First-principles data

compound	symmetry	system	functional	remark	highest Γ-point phonon frequency [cm^-1]	expt.
Ni2In3	P-3m1	+2% biaxial strain in the (11-20) plane, other dimensions held	PET-OMAD-S (machine-learned potential)	without LO-TO splitting	191	-
In2Al2As3Sb	Pmm2	-	PET-OMat-S (machine-learned potential)	without LO-TO splitting	337	-
Cu4Hg	I4/m	uniaxial [110] strain of +2%	PET-OMat-S (machine-learned potential)	without LO-TO splitting	185	-
In4N3As	Pm	-	r2SCAN	without LO-TO splitting	538	-
Zn5HgS4Se2	P3m1	-	Stillinger-Weber (force field)	without LO-TO splitting	456	-
Ba3Mg2As4	C2/m	at 6 GPa	SOGGA	without LO-TO splitting	308	-
SnCuLiMgS4	I-4	ε_biax = +3% in the (001) plane, all other strains zero	SevenNet-l3i5 (machine-learned potential)	without LO-TO splitting	311	-
BaAg2NbS4	I222	-	r2SCAN	without LO-TO splitting	387	-
InSb2O4Br	P4/mmm	-	MACE-MPA-0 (machine-learned potential)	without LO-TO splitting	540	-
SnPbTeSe	P2_1/m	shear strain of +2.4% between the [100] and [010] directions	PBEsol	without LO-TO splitting	124	-
AcSr2NaTe2Se2	P2/m	ε = +3% along [010], all other strain components zero	PBEsol	without LO-TO splitting	165	-
In3TlH4Se4	P1	same cell size and shape as TlIn3H4S4	r²SCAN+D3(BJ)	without LO-TO splitting	4339	-
BaFe2PAs	I4mm	-	PET-OMat-S (machine-learned potential)	without LO-TO splitting	396	-
BiAl2SbTe4	P2/m	-	LDA	without LO-TO splitting	247	-
ordered ZnS0.25Se0.5Te0.25	P-4m2	-	PBEsol	without LO-TO splitting	284	-
Al2SrO4	Pnma	P = 2.5 GPa	r2SCAN	without LO-TO splitting	784	-
PdFe	I4_1/amd	biaxially strained by +1% in the (001) plane	MEAM (force field)	without LO-TO splitting	205	-
SnWO4	P2_13	-	PBEsol	without LO-TO splitting	952	highest zone-centre phonon = 955.8 cm⁻¹ (Raman and infrared spectroscopy)
Sr3NF3	Pm-3m	-	PBEsol	without LO-TO splitting	280	-
ordered Sn0.25Si0.25Ge0.5	C2/m	-	LDA	without LO-TO splitting	388	-
RhPt5	C2/m	+2.4% uniaxial strain along [100]	HSE06	without LO-TO splitting	206	-
Mg3Ca	Fm-3m	-	PBEsol	without LO-TO splitting	231	-
CuPt-ordered Ga0.5Al0.5As	R3m	-	PBEsol	without LO-TO splitting	358	-
ZnSiSb2	I-42d	-	PBEsol	without LO-TO splitting	337	-
YLaSbO2	I4mm	-	PBEsol	without LO-TO splitting	492	-
In4SbP3	Pm-3m	on the lattice of In4SbAs3	PBEsol	without LO-TO splitting	181	-
4H-Ag	-	biaxially strained by +1% in the (0001) plane	r2SCAN	without LO-TO splitting	168	-
SrCsCO3F	P-6m2	biaxially strained by +1.5% in the (11-20) plane	PBEsol	without LO-TO splitting	1435	-
LaCuOS	P4/nmm	-	MACE-MPA-0 (machine-learned potential)	without LO-TO splitting	446	-
Mo2N	R-3m	P = 8 GPa	PBEsol	without LO-TO splitting	659	-
In3AlPN3	P3m1	-	PBEsol	without LO-TO splitting	672	-
Zn5MgSe6	Pmm2	-	r2SCAN	without LO-TO splitting	305	-